Simulation summary

We ran r2SCAN+SOC on HfSiTi in No. 62 and found that its density of states within about 0.4 eV of the Fermi energy is 0.847 states/eV per atom.
When Fe2PtPdGaSi in P4mm is calculated with r2SCAN meta-GGA, the density of states within about 0.4 eV of the Fermi energy is 0.540 states/eV per atom, the spin polarization around the Fermi energy is -61.16 % and the maximum atom-resolved spin moment is 2.569 μB.
When the (101) surface of Nb5Al3 in I4/mcm (6.8 Å film) is calculated with vdW-DF3-opt2, the density of states within about 0.2 eV of the Fermi energy is 0.906 states/eV per atom.
When a neutral Mg vacancy (8-fold site) in Mg4Rh5Zn in P4/mmm (40-atom cell, from the pure elements) is calculated with DFT (PBEsol), the defect formation enthalpy ΔH_f is 3.4 eV.
When a neutral Co vacancy (site 2 of 5) in Co7Ge in Pmm2 (32-atom cell, Ge-rich) is calculated with DFT (PBEsol), the defect formation enthalpy ΔH_f is 1.4 eV.
In experiments on La2O3 (P-3m1), the bulk modulus is 102 GPa (powder, high-pressure X-ray diffraction). We ran DFT (PBEsol) on La2O3 (lanthana) in No. 167 and found that its bulk modulus B is 107 GPa.
When As3Nb8P5 in No. 25 is calculated with r2SCAN+SOC (remark: doubtful: it includes the strain energy of another functional's geometry), the formation energy per atom is -1.0 eV atom⁻¹.
When a (100) slab of NiPt3 (about 8 Å thick, with V for the outermost Ni) is calculated with WC, the density of states within about 0.2 eV of the Fermi energy is 1.228 states/eV per atom and the maximum atom-resolved spin moment is 0.814 μB.
We ran PET-OMAD-S (machine-learned potential) on In2N5Sc2Y in No. 139 and found that its c44 is 107.0 GPa, its Voigt-Reuss-Hill Poisson ratio ν_VRH is 0.234, its longitudinal wave velocity of the polycrystalline aggregate is 7.152 km s⁻¹, its transverse acoustic velocity v_T in polycrystalline form is 4.215 km s⁻¹ and its θ_D^el is 600.4 K.
When P substituting for O (P_O) (4-fold site) in CaTiO3 (calcium titanate) in No. 74 (1 in 24) is calculated with r2SCAN meta-GGA, the energy of substitution is 8.1 eV.
When O substituting for P (O_P) (next to 3 Ca and 4 Zn) in Ca2P3Zn2 in No. 2 (1 in 12) is calculated with r2SCAN+D4 (remark: doubtful: the moment doesn't fit the electron count, so bands are partly filled on this k-mesh), the net spin magnetization integrated over the cell is 0.725 μB and the maximum atom-resolved spin moment is 0.063 μB.
When a neutral Sc vacancy defect (v_Sc) (site 1 of 5) in N8Sc5Y3 in No. 6 (32-atom cell) is calculated with r2SCAN meta-GGA, the average outward displacement of the defect's nearest neighbors is 0.128 angstrom and the greatest distance moved by any host atom is 0.137 angstrom.
We ran DFT (PBEsol) on a neutral S-on-Nb antisite (site 1 of 2) in Nb6InS8 in P3 (30-atom cell, from the pure elements) and found that its defect formation enthalpy ΔH_f is 3.0 eV.
When a neutral Hf vacancy defect (v_Hf) (site 2 of 2) in C4Hf2NbTi in No. 10 (32-atom cell, from the pure elements) is calculated with MACE-MPA-0 (machine-learned potential), the defect formation enthalpy ΔH_f is 6.9 eV.
When Ga2VPO8 in P-4 is calculated with SG4, the atomic volume is 17 A^3/atom.
When neutral Ag on the Zn site (Ag_Zn) (site 1 of 2) in AgCuZn2 in No. 119 (36-atom cell, from the pure elements) is calculated with r2SCAN meta-GGA, the defect formation enthalpy ΔH_f is 0.3 eV.